DFT results

We ran GFN1-xTB (tight binding) on In2PAs [P-4m2] and found that its volume per atom is 27.2 Å^3/atom. When PbSiO3 [Pm-3m] (-1.6% biaxial strain in the (111) plane) is calculated with DFT-PBE, the calculated direct gap E_g,dir is 3.241 eV. When IrCo2Ni [P4/mmm, no. 123] (pressurized to 8 GPa) is calculated with DFT-PBE, the calculated band-gap energy is 0.00 eV. We ran DFT-PBEsol on Na2ZnPbO4 [C2221, no. 20] and found that its conduction-band effective mass is 0.28 mₑ. We ran DFT (LDA) on TiMoN2 [P3m1, no. 156] and found that its D(E) averaged from about 0.2 eV below to about 0.2 eV above E_F is 0.440 states/eV per atom and its average Fermi velocity is 2.459 10⁵ m/s. We ran PBE+D3(BJ) on beta-H2CdO2 (-1.5% uniaxial strain parallel to [0001]) and found that its total (electronic + ionic) dielectric constant is 8.1. When ordered Cd0.5Zn3.5CoO5 [P3m1, no. 156] is calculated with PBE+U, the ΔE_f is -1.62 eV atom⁻¹. When MgCd2ZnO4 [P3m1] is calculated with DFT-r2SCAN (remark: doubtful: it includes the strain energy of another functional's geometry), the ΔE_f is -1.65 eV atom⁻¹. We ran DFT-PBE on Sc2BN3 [C2/m, no. 12] and found that its volume per atom is 10.7 Å^3/atom. When ordered In1.5Al0.5O3 [R-3, no. 148] (ordered R3 structure with 12% unlike-atom pairs) is calculated with DFT (LDA), the calculated band-gap energy is 1.61 eV. When BaSr2MgGe2O8 [P-3m1, no. 164] (under biaxial strain of -3% in the (0001) plane) is calculated with PBE+D3(BJ), the conduction-band effective mass is 0.39 mₑ. We ran DFT-PBEsol on Si2COS [Cc, no. 9] and found that its min. O–1NN distance is 1.639 angstrom and its distance from O to its farthest first-shell neighbor is 1.663 angstrom. When Y2S2Se [P-3m1] is calculated with PET-OMat-S+D3(BJ) (machine-learned potential), the ΔE_f is -1.66 eV atom⁻¹. When B2 TiRu is calculated with DFT-PBEsol, the volume per atom is 14.1 Å^3/atom. In the lab, it shows a volume of 14.42 Å³/atom (diffraction). We ran PET-OMAD-S (machine-learned potential) on Sn2Pb3Si3 [P3m1, no. 156] (remark: without LO-TO splitting) and found that its highest optical phonon frequency at Γ is 474 1/cm. We ran LAK on Ir2PtNiSi4 [Pm, no. 6] (-1.2% uniaxial strain parallel to [100]) and found that its D(E) averaged from about 0.2 eV below to about 0.2 eV above E_F is 0.204 states/eV per atom, its energy difference ΔE with respect to the unstrained lattice is 2.026 meV per atom and its uniaxial stress σ (positive in tension) is -3.854 GPa. We ran DFT-PBEsol on ordered LiTa0.5Nb0.5O3 [R3, no. 146] and found that its direction-averaged hole mass m_h (harmonic mean) is 2.041 mₑ. When Ce2GaSb4As [I4mm, no. 107] is calculated with PET-OMat-S (machine-learned potential), the lowest zone-centre optic mode frequency (negative when imaginary) is 45.73 1/cm. We ran LAK on ordered Mg0.75Zn0.25S [C2/m, no. 12] (under biaxial strain of +2.4% in the (010) plane) and found that its conduction-band effective mass is 0.37 mₑ. We ran DFT-PBEsol on Ti2Nb3CrN6 [P3m1, no. 156] (-2% uniaxial strain parallel to [11-20]) and found that its volume per atom is 9.7 Å^3/atom. When IrRh [Pmmm, no. 47] (-1% uniaxial strain parallel to [001]) is calculated with DFT-PBE, the volume per atom is 14.2 Å^3/atom. When ordered MgS0.5Se0.5 [P3m1, no. 156] is calculated with PET-MAD-S 1.6 (machine-learned potential), the volume per atom is 24.5 Å^3/atom. When ordered SnS0.5Se1.5 [P3m1, no. 156] is calculated with mBJ, the conduction-band effective mass is 0.35 mₑ. We ran MACE-MPA-0 (machine-learned potential) on CsCl-type RhAl and found that its volume per atom is 13.5 Å^3/atom. When ordered HgSe0.8Te0.2 [I-4m2, no. 119] (-1% uniaxial strain parallel to [001]) is calculated with MACE-MPA-0 (machine-learned potential), the lowest zone-centre optic mode frequency (negative when imaginary) is 20.70 1/cm. When Cd3SeTe2 [I-4m2, no. 119] is calculated with PBEsol+D3, the isotropic shear modulus μ (Hill approximation) is 13.88 GPa, the modulus of elasticity (Hill average) is 38.10 GPa, the elastic stiffness coefficient c11 is 73.95 GPa, the elastic stiffness coefficient c12 is 33.05 GPa and the elastic stiffness coefficient c13 is 44.25 GPa. We ran GFN1-xTB (tight binding) on ordered W0.75Mo0.25S1.5Se0.5 [Imm2, no. 44] (under biaxial strain of -1% in the (010) plane) and found that its volume per atom is 17.3 Å^3/atom. We ran DFT-PBE on a two-dimensional crystal of Sn3ZnO4 (in-plane strain: +3%, biaxial) (remark: doubtful) and found that its electron affinity (EA) is 2.46 eV. When Pb2TiSnO6 [I4mm, no. 107] (under biaxial strain of -1.5% in the (001) plane) is calculated with DFT-PBEsol, the calculated direct gap E_g,dir is 2.515 eV. When ordered AlAs0.5Sb0.5 [P3m1, no. 156] (under biaxial strain of -3% in the (0001) plane) is calculated with HSE06@PBE, the calculated band-gap energy is 1.04 eV. We ran DFT-PBEsol on PbSO4 [Pmn21, no. 31] and found that its isotropic shear modulus μ (Hill approximation) is 16.82 GPa and its modulus of elasticity (Hill average) is 45.00 GPa. We ran DFT-r2SCAN on YIn4N5 [I4/m, no. 87] and found that its unit-cell parameter a is 7.404 angstrom, its c-axis length is 4.776 angstrom, its density is 7.842 g/cm3, its mean nearest-neighbor separation is 2.289 angstrom, its min. In–1NN distance is 2.269 angstrom and its distance from In to its farthest first-shell neighbor is 2.389 angstrom.